Simulation summary

Within SCAN, a 2D slab of GeTe (germanium telluride) is found to have an electron affinity of 3.5 eV. sphalerite zinc telluride was studied in DFT-PBE, where its maximum zone-centre phonon frequency ω_max of the modelled cell equals 167.9 cm⁻¹. Within DFT-PBEsol, PtBi2 (platinum dibismuthide) in I4/mmm, tetragonal is found to have a volume per atom of 24 Å³ per atom. When PtBi2 (Pa-3) is measured, the volume is 25.09 Å³/atom (diffraction). Within WC, a (10-11)-oriented surface of silicon-XII (10.4 Å slab, dangling bonds saturated with H) is found to have an electron affinity of 3.9 eV. A (111)-oriented surface of L12 Fe3Pd (6.5-Å-thick slab) was studied in DFT-PBEsol, where its work function φ equals 4.8 eV. The (100) surface of TiGaSb in Fdd2 (6.6 Å film) was studied in DFT-PBEsol, where its work function φ equals 4.2 eV. Within HSE06@PBE, the (100) surface of monoclinic AlGaO3 in C2/m (17.7 Å film) is found to have a VBM depth below vacuum of 8.4 eV. Within PET-OMat-S (machine-learned potential), NiAs-type chromium antimonide is found to have a volume per atom of 21 Å³ per atom. In experiments on it, the volume is 19.88 Å³/atom (diffraction). Within HSE06@PBE, a 2D slab of Ge2SSe in Pmc21, orthorhombic (3L) is found to have a theoretical E_g^dir of 1.650 eV. Measurements on bulk Ge2SSe (alloy, Pnma) find a smallest direct gap of 1.38 eV (polarised absorption and photoreflectance). Within DFT-PBEsol, a neutral Hf vacancy defect in a sheet of HfTe2 (hafnium ditelluride) (cell size N_atoms = 36) is found to have a work function φ of 5.2 eV. A neutral Si vacancy defect (site 4 of 7) in GeSi7 in R3m, rhombohedral (supercell of 32 atoms, under germanium-rich conditions) was studied in DFT-PBEsol (remark: doubtful: it includes the strain energy of another functional's geometry), where its formation energy E_f equals 3.0 eV. A (11-20)-oriented surface of AuGaTe2 in P3m1, trigonal (4.4-Å-thick slab) was studied in DFT (LDA), where its VBM depth below vacuum equals 5.5 eV. Within DFT (LDA), a (101)-oriented surface of Li2PdH4 in I4/mmm, tetragonal (3.7-Å-thick slab) is found to have a surface energy γ of 0.3 J/m2. A (100)-oriented surface of HfZrS4 in I-4m2, tetragonal (7.6-Å-thick slab) was studied in DFT-PBEsol, where its VBM depth below vacuum equals 5.8 eV. PbPd2As2 in P4/nmm, tetragonal was studied in SCAN, where its electronic density of states near the Fermi level (within about 0.4 eV) equals 0.443 states/eV per atom. Ni substituting for Ga in AlInGaPSb2 in P21 (1 in 4) was studied in DFT (LDA) (remark: doubtful: the moment doesn't fit the electron count, so bands are partly filled on this k-mesh), where its cell spin magnetic moment equals 0.893 μ_B and its largest on-site spin moment equals 0.372 μ_B. Within DFT (LDA), a sheet of CdI2-type FeBr2 in P-3m1 (5 layers) is found to have a work function φ of 5.1 eV. Ta at the Hf position (site 2 of 3) in Hf5Zr in P-6m2, hexagonal (1 out of 20) was studied in DFT-PBEsol, where its a equals 3.150 Å, its length of lattice vector c equals 15.06 Å, its average distance from the impurity site to the 12 nearest atoms equals 3.106 Å and its relative variation of the volume per atom equals -0.808 %. Within DFT-PBE, Nb6SiC2N3 in Amm2, orthorhombic is found to have a ΔE_f of -0.5 eV per atom. Bi6TeSe5 in P3m1, trigonal was studied in PBE+D3(BJ), where its a equals 4.254 Å and its length of lattice vector c equals 22.76 Å. Within DFT (r2SCAN), a (101)-oriented surface of C16 Zr2Rh (8.4-Å-thick slab) is found to have a surface energy γ of 1.8 J/m2. Within r²SCAN+rVV10, SnGeBi4Te8 in C2/m, monoclinic is found to have a ΔE_f of -0.2 eV per atom. Within DFT-PBE, α-trititanium pentoxide is found to have an electronic density of states near the Fermi level (within about 0.4 eV) of 0.619 states/eV per atom. Within DFT (LDA), a (010)-oriented surface of MnPd4Zn in P21/m, monoclinic (4.1-Å-thick slab) (remark: not the ground state) is found to have an electronic density of states near the Fermi level (within about 0.2 eV) of 0.429 states/eV per atom and a largest on-site spin moment of 4.325 μ_B. Within DFT-PBE, Cu2Al3 in P-3m1, trigonal is found to have an electronic density of states near the Fermi level (within about 0.4 eV) of 0.282 states/eV per atom. Within DFT-PBEsol, a (001)-oriented surface of rocksalt yttrium nitride (7.3-Å-thick slab) is found to have an electron affinity of 3.0 eV. The (100) surface of TaMo in Cmmm (11.2 Å film) was studied in DFT-PBEsol, where its average distance from each atom to its closest neighbor equals 2.680 Å, its film thickness t from the outermost nuclear positions equals 9.476 Å and its minimum distance between any two atoms equals 2.611 Å. Within DFT-PBE, LaLuO2Cl2 in Imma, orthorhombic is found to have an average distance from Lu to its 4 nearest neighbors of 2.205 Å. PdNb2S3Se3 in Cm, monoclinic was studied in MACE-MPA-0 (machine-learned potential) (remark: doubtful: it includes the strain energy of another functional's geometry), where its ΔE_f equals -0.7 eV per atom. Within PBE+D3(BJ), Nb substituting for W (next to 6 S) in WSSe in P-6m2 (1 in 8) is found to have an a of 3.238 Å, a length of lattice vector c of 12.31 Å, an average distance from the impurity site to the 6 nearest atoms of 2.450 Å and a relative variation of the volume per atom of 0.384 %. A neutral Ge vacancy defect (site 2 of 2) in CdZnGe2O6 in R3, rhombohedral (40-atom host supercell, chemical potentials taken from the elemental phases) was studied in PET-OMat-S (machine-learned potential), where its formation energy E_f equals 9.2 eV. Within PET-OMAD-S (machine-learned potential), the (001) surface of NbIrSi in Pnma (7.3 Å film) is found to have a surface energy γ of 2.9 J/m2.